Calculations on the (110) surface of Cs2HgO2 [#139] (6.4 Å thick film) with HSE06@PBE yield a calculated minimum direct band gap of 3.542 eV.
Calculations on the (100) surface of BeGeP4SnZn [#82] (5.4 Å thick film) with revPBE (remark: doubtful: it includes the strain energy of another functional's geometry) yield a surface energy of 0.87 J m-2.
Calculations on the (110) surface of orthorhombic tridymite (silicon(IV) oxide) [#20] (8.7 Å thick film) with DFT (LDA) yield an E_vac − E_CBM of 3.33 eV. As measured, SiO2 (amorphous) has an electron affinity of 0.9 eV (300 K, approximate).
Calculations on the (0001) surface of corundum-type indium sesquioxide [#167] (9.8 Å thick film) with DFT-PBEsol yield a surface energy of 1.24 J m-2.
Calculations on a V_Cd^0 center in defect chalcopyrite cadmium gallium telluride (relative to the pure elements, supercell of 35 atoms) with PBE+D3(BJ) (remark: doubtful: it includes the strain energy of another functional's geometry) yield an E_form of 1.93 eV.
With DFT (LDA), we obtain for the (100) surface of CoFe [Cmmm] (9.9 Å film) (remark: doubtful: it includes the strain energy of another functional's geometry) a surface energy of 3.37 J m-2.
Calculations on Ni2Th [#227] with DFT-PBEsol yield a N(E) within ~0.4 eV of EF of 0.996 states/eV per atom.
Calculations on ordered Ta0.5Nb0.5P [#44] with PET-OMat-S+D3(BJ) (machine-learned potential) yield a formation enthalpy of -1.04 eV per atom.
With PET-OMAD-S (machine-learned potential), we obtain for the (100) surface of gallium(III) antimonide [#119] (10.9 Å thick film) a surface energy of 0.36 J m-2.
Calculations on Sc2YInAl2N6 [P1] with DFT-PBE yield a bulk modulus B0 of 142 GPa.
With rev-vdW-DF2, we obtain for a S_Hf^0 center in HfS4Sn [#164] (24-atom supercell) a mean outward relaxation of the nearest neighbours around the defect of -0.034 Å and a maximum host-atom displacement Δr_max of 0.216 Å.
Calculations on C2CoMg2Ni4Rh [#139] with DFT-PBE yield a calculated band gap Eg of 0.00 eV.
With DFT-PBE, we obtain for KInSn [F-43m] a lattice parameter a of 7.488 Å.
With DFT (LDA), we obtain for Al7Cu [#12] a N(E) within ~0.4 eV of EF of 0.367 states/eV per atom.
With PET-OMat-S (machine-learned potential), we obtain for MoNb2O6V [#146] (remark: doubtful: it relaxed to a cell whose proportions differ from the given one's by over 8%) a single-crystal elastic constant C11 of 155.0 GPa, a single-crystal elastic constant C12 of 173.1 GPa, a single-crystal elastic constant C13 of 180.4 GPa, a single-crystal elastic constant C33 of 258.2 GPa, a single-crystal elastic constant C44 of 110.2 GPa and an ω_max(Γ) of the simulation cell of 540.0 cm-1.
With DFT-PBEsol, we obtain for a C_N center in zirconium(III) nitride [#194] (doped with 5.56% carbon) a N(E) within ~0.4 eV of EF of 0.267 states/eV per atom.
With LDA (VWN), we obtain for CaClF [#156] an electron effective mass of 1.25 m_e.
With DFT-PBEsol, we obtain for a N_C^0 center in CHfN3Zr3 [#47] (32-atom supercell) a N(E) within ~0.4 eV of EF of 0.303 states/eV per atom.
With DFT (LDA), we obtain for a V_N^0 center (site 1 of 2) in orthorhombic magnesium germanium nitride (relative to the pure elements, supercell of 32 atoms) an E_form of 3.77 eV.
Calculations on the (0001) surface of Cu3Sn [P63/mmc] (8.6 Å film) with WC (remark: doubtful: it includes the strain energy of another functional's geometry) yield a surface energy of 1.36 J m-2.
Calculations on an I_Te center (next to 3 Hf) in HfS2Te2Zr [#156] (doped with 25% iodine) with PBE+D3(BJ) yield a N(E) within ~0.4 eV of EF of 0.377 states/eV per atom.
Calculations on the (0001) surface of GaRu3 [#194] (4.4 Å thick film) with RPBE yield an E_vac − EF of 4.66 eV.
With DFT (r2SCAN), we obtain for a S_i^0 center in ordered PbS0.8Se0.2 [#12] (relative to the pure elements, supercell of 30 atoms) (remark: doubtful: it includes the strain energy of another functional's geometry) an E_form of 1.77 eV.
With DFT-PBEsol, we obtain for the (100) surface of HfO2 [P42/nmc] (8.9 Å film) an E_vac − E_CBM of 1.88 eV. Measurements on HfO2 (phase not stated) find an electron affinity of 2.7 eV.
With MACE-MPA-0 (machine-learned potential), we obtain for Pd4Al3Ge [R3] an atomic volume of 14.8 Å³/atom.
Calculations on NbPdS6Ta [#8] with DFT (LDA) yield a calculated band gap Eg of 0.00 eV.
Calculations on the (100) surface of Si3C2Ge [Imm2] (9.7 Å film) with DFT (r2SCAN) (remark: doubtful: it includes the strain energy of another functional's geometry) yield a surface energy of 1.45 J m-2.
With WC, we obtain for the (11-20) surface of AlBN2 [#156] (8.6 Å thick film) (remark: doubtful: it includes the strain energy of another functional's geometry) a surface energy of 1.14 J m-2.
With DFT-PBEsol, we obtain for the (100) surface of GeSiW [#12] (16.0 Å thick film) a mean nearest-neighbour (NN) spacing of 2.613 Å, a slab thickness between the outermost nuclei of 14.95 Å and a minimum nearest-neighbour distance of 2.525 Å.
Calculations on NiFe [Pmmn] with DFT (LDA) yield a net magnetization of 1.49 μB per atom. Experiment gives Fe0.5Ni0.5 (alloy, Fm-3m) a saturation moment per atom of 1.65 μB (magnetisation).
With DFT (LDA), we obtain for the (101) surface of tetragonal germanium oxide (7.3 Å thick film) an ionization potential (IP) of 7.45 eV.
With DFT-PBEsol, we obtain for CHf2N [#166] a N(E) within ~0.4 eV of EF of 0.233 states/eV per atom.